Computed values

We ran DFT (LDA) on rhombohedral Ba<sub>2</sub>ZnCuAl<sub>6</sub> (R-3m) and found that its density of states N(E) averaged over approximately E<sub>F</sub> ± 0.2 eV is 0.517 states/eV per atom.
We ran DFT-HSE06 on orthorhombic Rb<sub>2</sub>PdOSe (Imm2) (shear strain of +3.6% between the [010] and [001] directions) and found that its computed VBM–CBM gap is 2.23 eV.
We ran DFT-HSE06 on trigonal SrFe<sub>2</sub>Sb<sub>2</sub> (P-3m1) (remark: doubtful: it relaxed to a cell whose proportions differ from the given one's by over 8%; without LO-TO splitting) and found that its highest phonon wavenumber at q = 0 (without LO–TO splitting) is 223 cm-1.
We ran DFT-HSE06 on orthorhombic Si<sub>4</sub>C<sub>3</sub>Ge (Pmm2) ((001) biaxial strain, ε<sub>∥</sub> = +2%, ε<sub>⊥</sub> = 0) and found that its computed VBM–CBM gap is 0.00 eV.
We ran MACE-MPA-0 (machine-learned potential) on Sr5CaGe2O2 (I4/mmm) and found that its elastic Debye temperature θ<sub>D</sub> is 336.8 K.
When rhombohedral GeSbS<sub>3</sub> (R-3) is calculated with DFT (LDA) (remark: doubtful: the reference from which the result counts may be unsound), the E<sub>f</sub> is -0.34 eV atom⁻¹.
We ran DFT-PBEsol on tetragonal TiAuAl (I4mm) and found that its density of states N(E) averaged over approximately E<sub>F</sub> ± 0.2 eV is 0.549 states/eV per atom, its average band velocity magnitude at E<sub>F</sub> is 3.964 10⁵ m/s, its shear modulus (VRH average) is 61.43 GPa, its Hill Young's modulus E<sub>H</sub> is 161.0 GPa, its C11 is 199.3 GPa and its C12 is 102.0 GPa.
We ran DFT-PBEsol on AgIn2Ga3S4Se4 (P2) and found that its E<sub>f</sub> is -0.53 eV atom⁻¹.
When cubic FeNi<sub>3</sub>S<sub>4</sub> (P-43m) is calculated with DFT-PBEsol, the density of states N(E) averaged over approximately E<sub>F</sub> ± 0.2 eV is 0.580 states/eV per atom, the spin polarization near the Fermi level is 50.28 %, the shear modulus (VRH average) is 28.82 GPa, the Hill Young's modulus E<sub>H</sub> is 73.63 GPa, the C11 is 106.6 GPa and the C12 is 29.47 GPa.
When tetragonal Ti<sub>3</sub>VCN<sub>3</sub> (P4mm) is calculated with DFT-PBEsol, the average volume per atom is 9.2 Å³ per atom.
We ran SevenNet-0 (machine-learned potential) on orthorhombic Y<sub>2</sub>Fe<sub>2</sub>Ga (Immm) (remark: doubtful: it relaxed to a cell whose proportions differ from the given one's by over 8%) and found that its compression modulus is 81 GPa.
We ran DFT-PBEsol on rhombohedral TlScTe<sub>2</sub> (R3m) and found that its computed VBM–CBM gap is 0.00 eV.
We ran DFT-PBEsol on monoclinic CsCu<sub>3</sub>S<sub>2</sub> (C2/m) and found that its computed minimum direct band gap is 0.642 eV.
We ran GW (G0W0 from r²SCAN) on MgZn5S3Se3 (P3m1) and found that its computed VBM–CBM gap is 3.08 eV.
We ran DFT-PBEsol on hexagonal ScRu<sub>3</sub>B<sub>2</sub> (P6/mmm) and found that its basal-plane ρλ is 13.14 10⁻¹⁶ Ω m², its (ρλ)_c is 8.209 10⁻¹⁶ Ω m², its Hill-averaged Poisson ratio is 0.302, its longitudinal sound velocity v<sub>l</sub> (polycrystalline) is 6.993 km s⁻¹, its v<sub>t</sub> (polycrystal) is 3.723 km s⁻¹ and its elastic Debye temperature θ<sub>D</sub> is 535.4 K.
We ran DD-r²SCANH on monoclinic ordered InSe<sub>0.5</sub>S<sub>0.5</sub> (Cm) (uniaxial strain ∥ [010]: +2%) and found that its computed VBM–CBM gap is 1.85 eV.
When rhombohedral VN<sub>2</sub>S<sub>6</sub> (R3) (biaxial ε<sub>∥</sub> = +2.25%, (0001) plane) is calculated with r²SCAN+D3(BJ) (remark: without LO-TO splitting), the highest phonon wavenumber at q = 0 (without LO–TO splitting) is 741 cm-1.
We ran DFT-HSE06 on hexagonal V<sub>3</sub>Mo<sub>3</sub>Ge<sub>2</sub>Si (P-62m) and found that its E<sub>f</sub> is -0.33 eV atom⁻¹.
We ran MS0 on tetragonal Ru<sub>5</sub>NiAl<sub>6</sub> (P4/mmm) and found that its density of states N(E) averaged over approximately E<sub>F</sub> ± 0.4 eV is 0.629 states/eV per atom.
We ran r²SCAN+D3(BJ) on tetragonal RbLiGa<sub>2</sub>S<sub>4</sub> (I-4) and found that its computed VBM–CBM gap is 2.95 eV.
We ran DFT-PBEsol on orthorhombic niobium subcarbide (Nb<sub>2</sub>C) (Pnnm) and found that its average volume per atom is 13.7 Å³ per atom.
When hexagonal Pd<sub>3</sub>Cu<sub>2</sub>In (P-6m2) is calculated with HSE03, the density of states N(E) averaged over approximately E<sub>F</sub> ± 0.2 eV is 0.707 states/eV per atom.
We ran MACE-MPA-0 (machine-learned potential) on cubic K<sub>2</sub>YO<sub>6</sub>I (Fm-3m) (biaxial ε<sub>∥</sub> = +2%, (001) plane) and found that its lowest zone-center optical phonon frequency (negative if imaginary) is 95.44 cm-1.
When orthorhombic Sr<sub>2</sub>Zn<sub>3</sub>O<sub>5</sub> (Immm) is calculated with HISS, the electron band mass is 0.39 m0.
We ran r²SCAN+D3(BJ) on monoclinic Sb<sub>3</sub>PS<sub>2</sub>Se<sub>4</sub> (Cm) (remark: doubtful: it relaxed to a cell whose proportions differ from the given one's by over 8%) and found that its E<sub>f</sub> is -0.20 eV atom⁻¹.
We ran DFT-PBEsol on monoclinic Ta<sub>2</sub>Nb<sub>3</sub>WC<sub>4</sub> (Pm) and found that its compression modulus is 284 GPa.
In experiments on BN (F-43m), the volume is 5.91 Å³/atom (diffraction). We ran GFN1-xTB (tight binding) on BN (P-6m2) and found that its average volume per atom is 9.3 Å³ per atom.
When triclinic AgZnHgI<sub>5</sub> (P1) is calculated with DFT-HSE06 (remark: doubtful: it includes the strain energy of another functional's geometry), the AgHg<sub>2</sub>I<sub>5</sub>–AgZn<sub>2</sub>I<sub>5</sub> mixing energy (P1 endmembers as reference) is -5.400 meV/atom.
We ran DFT-r2SCAN on rhombohedral Sc<sub>4</sub>Au<sub>3</sub>In (R-3m) (biaxial ε<sub>∥</sub> = +1%, (10-10) plane) and found that its density of states N(E) averaged over approximately E<sub>F</sub> ± 0.2 eV is 0.679 states/eV per atom, its E(ε) − E(0) is 2.022 meV/atom and its direction-averaged in-plane stress σ<sub>ip</sub> (positive for tension) is 1.512 GPa.
We ran vdW-DF-cx on monoclinic Mg<sub>2</sub>Bi<sub>2</sub>S<sub>4</sub>BrCl (Cm) and found that its computed VBM–CBM gap is 2.26 eV.
When ZrMo2AlN4 (P3m1) is calculated with r²SCAN+SOC, the average volume per atom is 12.4 Å³ per atom.
When Ta5W4 (P-3m1) is calculated with DFT-PBEsol, the room-temperature resistivity is 8.6 μΩ cm.